We ran PBE on Lu1 Nb1 O4 (#115) (at p = 12 GPa) (remark: doubtful) and found that its mean electron effective mass is 0.54 m_e.

We ran AM05 on AlB2-type CrB2 (P6/mmm) (at 16 GPa) and found that its calculated band gap is 0.00 eV. As measured, CrB2 (P6/mmm) at ambient pressure has a band gap of 0 eV (a metal, no gap).

We ran PBE on Ga2 In1 P3 (#186) (at the lattice parameters of InGa2As3) and found that its shear modulus (Hill average) is 34.89 GPa, its Young's modulus (Hill average) is 78.36 GPa, its elastic constant C11 is 83.59 GPa, its elastic constant C12 is 14.54 GPa, its elastic constant C13 is 4.68 GPa and its elastic constant C33 is 96.70 GPa.

When MgCdZnO3 (Cm) (+3% shear strain between [010] and [001]) is calculated with r2SCAN+D3(BJ), the calculated band gap is 1.32 eV.

We ran MACE-MPA-0 (machine-learned potential) on Ce2 Cu1 S4 (#139) and found that its formation energy is -1.40 eV/atom.

When anatase HfO2 is calculated with PBE, the volume is 14.0 Å³/atom. As measured, HfO2 (P21/c) has a volume of 11.53 Å³/atom (diffraction).

We ran PBE on chalcopyrite LiInS2 (#122) and found that its hole mass (harmonic mean over directions) is 0.605 m_e, its shear modulus (Hill average) is 16.91 GPa, its Young's modulus (Hill average) is 44.02 GPa, its elastic constant C11 is 47.81 GPa and its elastic constant C12 is 27.95 GPa.

We ran RPBE on Fe1 La1 Pt1 Sn2 (#119) and found that its net magnetic moment is 0.54 μB/atom.